1. calcium chloride iodide in Pmn21: r2SCAN+rVV10 volume 33.2 Å³/atom
2. ZrIn2Cl6 in P-31m: r2SCAN+rVV10 volume 31.8 Å³/atom
3. LuLaPbS4 in Pnma: GGA-PBEsol volume 23.9 Å³/atom
4. lithium boron nitride in C2/c: r2SCAN+rVV10 volume 9.2 Å³/atom [observed: Li3BN2 (P42/mnm): volume = 9.45 Å³/atom (diffraction)]